Simulation summary

Compound, Space group, Method, Remark, Result, expt.
BiMnO3, C2/c, optB86b-vdW, -, length of lattice vector a 9.555 angstrom; lattice parameter b 5.526 angstrom; c-axis length 9.685 angstrom; lattice parameter β 108.65 °, "a = 9.552, b = 5.627, c = 9.878 Å (single crystal, 300 K, single-crystal X-ray diffraction, on the paper's own axes)"
wurtzite CdSe, P63mc, PBE+D3, "of the electrons alone, at long wavelengths", RI 2.75; birefringence 0.0128, "refractive index = 2.542 (at 1014 nm), size of the birefringence = 0.019 (wurtzite, single crystal)"
half-Heusler HfCoSb, -, DFT (r2SCAN), -, heat of formation -0.69 eV atom⁻¹, -
Rh2VSn, I4/mmm, r²SCAN+D4, -, heat of formation -0.50 eV atom⁻¹, -
H4B2O4, P21/c, B3LYP, it relaxed far from the starting structure, mean atomic volume 19.7 Å3/atom, "volume = 8.98 Å³/atom (273 K, diffraction)"
YbPO4, I41/amd, optB86b-vdW, -, net magnetization 0.17 Bohr magnetons per atom, -
alpha-BeSO4, -, PBE0, -, "computed smallest direct band-gap energy E_g,dir 9.99 eV", -
cubic LuH2, -, r²SCAN+rVV10, -, cohesion energy 3.87 eV atom⁻¹, -
RhPb, P6/mmm, DFT (r2SCAN), -, cohesion energy 4.25 eV atom⁻¹, -
Nb2SnC MAX phase, -, PBE+D3, -, compression modulus 177 GPa, bulk modulus = 180 GPa (MAX phase)
Gd3Ga5O12, Ia-3d, r²SCAN0, -, θ_D 528 K, Debye temperature = 520 K
galena (PbS), -, hybrid DFT (HSE06), -, mean atomic volume 26.6 Å3/atom, "volume = 25.98 Å³/atom (200 K, diffraction)"